First-principles data

formula; symmetry; case; theory; volume per atom [Å³ per atom]; lab value
hcp Al; -; -; DFT (PBEsol); 16.3; Al (Fm-3m): volume 16.41 Å³/atom (diffraction)
orthorhombic Ni₂Pd₂Au; No. 47; superlattice, 1/1 stacking; MACE-MPA-0 (machine-learned potential); 14.3; -
monoclinic CsKCAs₂; No. 12; superlattice, 4/4 stacking; r2SCAN meta-GGA; 36.5; -
hexagonal Ti₄GeC₂P; No. 187; -; DFT (PBEsol); 12.7; -
tetragonal CuIrAl₄; No. 123; superlattice, 1/1 stacking; BEEF-vdW; 16.8; -
TiFeIrGa; F-43m; -; r2SCAN meta-GGA; 13.2; -
CrMoP2; P-3m1; 1 + 1 superlattice; r2SCAN-L; 13.5; -
monoclinic GaVO₄; No. 13; -; HSE06 hybrid DFT; 9.6; -
monoclinic TaIr₅; No. 12; -; r2SCAN meta-GGA; 14.7; -
ZrTaSiGe3; Pmm2; 2 + 2 superlattice; HSE06 hybrid DFT; 16.6; -
tetragonal CdGeN₂; No. 122; -; DFT (PBEsol); 13.0; -
orthorhombic CoNiFeCu; No. 25; superlattice, 1/1 stacking; PET-OMat-S (machine-learned potential); 11.3; -
cubic LiCo₂Si; No. 225; -; DFT (PBEsol); 9.8; -
Zr4RhFe; I422; -; r2SCAN meta-GGA; 19.4; -
tetragonal Sc₃Ru₂Fe; No. 123; -; MACE-MPA-0 (machine-learned potential); 16.4; -
rhombohedral TaRhCuNi₃; No. 160; -; PET-OMat-S (machine-learned potential); 12.4; -
rhombohedral CrMoO₄; No. 160; superlattice, 1/1 stacking; r2SCAN+rVV10; 10.4; -
tetragonal SrCaRh₂O₂; No. 115; superlattice, 1/1 stacking; r2SCAN meta-GGA; 16.8; -
monoclinic Pd₂TeSeS₂; No. 4; superlattice, 4/4 stacking; DFT (PBEsol); 21.1; -
trigonal Ba₂SrBi₂; No. 164; -; DFT (PBEsol); 43.0; -
trigonal Ga₂AlBP₃Sb; No. 156; superlattice, 2/2 stacking; DFT (PBEsol); 19.7; -
tetragonal Fe₂PtPdGe₂; No. 99; -; WC; 13.8; -
Ru6Co4CuNi; P3m1; 2 + 2 superlattice; MACE-MPA-0 (machine-learned potential); 12.8; -
orthorhombic Hf₂Zr₄Pt₃Rh₃; No. 59; superlattice, 2/2 stacking; PET-MAD-S 1.6 (machine-learned potential); 18.5; -